Simulation summary

Within DFT-HSE06, La2Lu3ZrGa4 [C222] is found to have a near-Fermi-level density of states (DOS, window half-width ≈ 0.4 eV) of 0.698 states/eV per atom, a highest zone-center phonon frequency of the computed cell of 213.7 cm^-1 and a mixing energy relative to LaLu2Ga2 and LaZr2Ga2 in the I4/mmm structure of 27.36 meV atom⁻¹.
PtPd2Ga [Fmmm] was studied in DFT (LDA), where its near-Fermi-level density of states (DOS, window half-width ≈ 0.4 eV) equals 0.596 states/eV per atom.
Within DFT-HSE06, SrInN [P4/nmm] is found to have a near-Fermi-level density of states (DOS, window half-width ≈ 0.4 eV) of 0.118 states/eV per atom.
Sc2AsSe [C2/m] was studied in DFT-r2SCAN, where its near-Fermi-level density of states (DOS, window half-width ≈ 0.4 eV) equals 0.428 states/eV per atom.
tungsten monoboride (WB) [P2_1/m] was studied in WC, where its near-Fermi-level density of states (DOS, window half-width ≈ 0.4 eV) equals 0.391 states/eV per atom.
Within DFT-HSE06, NbIr2Pt [P4/mmm] is found to have a near-Fermi-level density of states (DOS, window half-width ≈ 0.4 eV) of 0.415 states/eV per atom, a highest zone-center phonon frequency of the computed cell of 204.5 cm^-1 and a mixing energy relative to NbIr3 and NbPt3 in the Pm-3m structure of 14.03 meV atom⁻¹.
Within rev-vdW-DF2, Y4AsBiSb2 [Cmmm] is found to have a near-Fermi-level density of states (DOS, window half-width ≈ 0.4 eV) of 0.179 states/eV per atom.
ordered Hf0.5Zr0.5V5 [C2/m] (-0.8% biaxial strain in the (001) plane) was studied in DFT-HSE06, where its near-Fermi-level density of states (DOS, window half-width ≈ 0.4 eV) equals 1.110 states/eV per atom, its energy relative to the unstrained structure equals 1.147 meV atom⁻¹ and its average in-plane stress (σ_xx + σ_yy)/2 (tensile > 0) equals -1.647 GPa.
platinum digermanide (PtGe2) [Pnnm] was studied in TPSS, where its near-Fermi-level density of states (DOS, window half-width ≈ 0.4 eV) equals 0.374 states/eV per atom.
Within DFT (LDA), ordered NiMo0.5W0.5Ge2Si2 [C222] (on the lattice of Ti2MoWGe4Si4) is found to have a near-Fermi-level density of states (DOS, window half-width ≈ 0.4 eV) of 0.673 states/eV per atom.
Within HISS, ordered PbGe0.5Si0.5 [I2_12_12_1] is found to have a near-Fermi-level density of states (DOS, window half-width ≈ 0.4 eV) of 0.103 states/eV per atom.
Within DFT-HSE06, SrRu2Ge2 [I4/mmm] is found to have a near-Fermi-level density of states (DOS, window half-width ≈ 0.4 eV) of 0.218 states/eV per atom.
Y2SiS [C2/m] was studied in rSCAN, where its near-Fermi-level density of states (DOS, window half-width ≈ 0.4 eV) equals 0.206 states/eV per atom.
MnSn4 [Fmmm] was studied in optB86b-vdW, where its near-Fermi-level density of states (DOS, window half-width ≈ 0.4 eV) equals 0.604 states/eV per atom and its max. atomic spin moment m_s equals 2.412 μ_B.
Within DFT-r2SCAN, PbGe5P6 [Cm] is found to have a near-Fermi-level density of states (DOS, window half-width ≈ 0.4 eV) of 0.079 states/eV per atom.
CoPd3Ni8 [C2/m] was studied in DFT-HSE06, where its near-Fermi-level density of states (DOS, window half-width ≈ 0.4 eV) equals 0.227 states/eV per atom, its spin polarisation near the Fermi level equals -5.63 % and its max. atomic spin moment m_s equals 2.287 μ_B.
Within AM05+SOC, AlB2-type TaB2 [P6/mmm] is found to have a near-Fermi-level density of states (DOS, window half-width ≈ 0.4 eV) of 0.331 states/eV per atom.
Within DFT (LDA), Co3Ge [Pm-3m] is found to have a near-Fermi-level density of states (DOS, window half-width ≈ 0.4 eV) of 1.492 states/eV per atom, a spin polarisation near the Fermi level of -64.30 % and a max. atomic spin moment m_s of 1.048 μ_B.
Within OFR2, W2Nb2S4TeSe3 [Pm] is found to have a near-Fermi-level density of states (DOS, window half-width ≈ 0.4 eV) of 0.382 states/eV per atom.
Within DFT-PBEsol, TiSi4TaC6 [P3m1] (-1.2% biaxial strain in the (10-10) plane) (remark: doubtful: the average over energy may be far from the value at the Fermi level itself, and can even change the other way) is found to have a near-Fermi-level density of states (DOS, window half-width ≈ 0.4 eV) of 0.170 states/eV per atom.
ordered W0.5Mo0.5Si1.75Ge0.25 [I4mm] was studied in DFT-r2SCAN, where its near-Fermi-level density of states (DOS, window half-width ≈ 0.4 eV) equals 0.107 states/eV per atom.
Y3Lu5O4 [C2] was studied in DFT-HSE06, where its near-Fermi-level density of states (DOS, window half-width ≈ 0.4 eV) equals 0.379 states/eV per atom.
Within DFT-PBEsol, Cu2CdGeSeSTe2 [Cm] is found to have a near-Fermi-level density of states (DOS, window half-width ≈ 0.4 eV) of 0.137 states/eV per atom, a highest zone-center phonon frequency of the computed cell of 308.6 cm^-1 and a mixing energy relative to Cu2CdGeSe2Te2 and Cu2CdGeS2Te2 in the Fmm2 structure of -2.006 meV atom⁻¹.
FeCo2Ga4 [I4/mmm] was studied in DFT-PBEsol, where its near-Fermi-level density of states (DOS, window half-width ≈ 0.4 eV) equals 0.518 states/eV per atom, its spin polarisation near the Fermi level equals -1.78 %, its highest zone-center phonon frequency of the computed cell equals 318.7 cm^-1 and its max. atomic spin moment m_s equals 0.452 μ_B.
YScSeS [Cm] was studied in DFT-r2SCAN, where its near-Fermi-level density of states (DOS, window half-width ≈ 0.4 eV) equals 0.305 states/eV per atom, its highest zone-center phonon frequency of the computed cell equals 344.7 cm^-1 and its mixing energy relative to Sc2SeS and Y2SeS in the R3m structure equals 17.42 meV atom⁻¹.
Within BEEF-vdW, Nb2Pd3Pt3 [C222] is found to have a near-Fermi-level density of states (DOS, window half-width ≈ 0.4 eV) of 0.564 states/eV per atom and a mixing energy relative to NbPd3 and NbPt3 in the I4/mmm structure of -15.21 meV atom⁻¹.
BaAuSn2Ge [I4mm] was studied in r2SCAN+SOC, where its near-Fermi-level density of states (DOS, window half-width ≈ 0.4 eV) equals 0.251 states/eV per atom.
delta-yttrium dihydride [Fm-3m] was studied in r2SCAN+D3(BJ)-ATM, where its near-Fermi-level density of states (DOS, window half-width ≈ 0.4 eV) equals 0.213 states/eV per atom, its direction-averaged Drude plasma frequency equals 4.772 eV and its product of resistivity and electron mean free path, averaged over directions equals 14.97 10⁻¹⁶ Ω m². As measured, YH2 (Fm-3m) has a plasma energy of 4.45 eV (film, ellipsometry).
PdTeSe [P2_1/c] (+1.6% uniaxial strain along [010]) was studied in r2SCAN+rVV10, where its near-Fermi-level density of states (DOS, window half-width ≈ 0.4 eV) equals 0.525 states/eV per atom, its energy relative to the unstrained structure equals 0.790 meV atom⁻¹ and its axial stress under uniaxial loading (tensile positive) equals 0.812 GPa.
TaW4 [P-1] was studied in HSE12s+SOC, where its near-Fermi-level density of states (DOS, window half-width ≈ 0.4 eV) equals 0.275 states/eV per atom.
ordered CdS0.5Te0.5 [I4_1/amd] was studied in DFT-HSE06, where its near-Fermi-level density of states (DOS, window half-width ≈ 0.4 eV) equals 0.143 states/eV per atom and its highest zone-center phonon frequency of the computed cell equals 252.6 cm^-1.
Mn2FeNi [Pmm2] was studied in DFT-HSE06, where its near-Fermi-level density of states (DOS, window half-width ≈ 0.4 eV) equals 0.622 states/eV per atom, its highest zone-center phonon frequency of the computed cell equals 359.5 cm^-1 and its mixing energy relative to MnFe and MnNi in the Pmmn structure equals -14.90 meV atom⁻¹.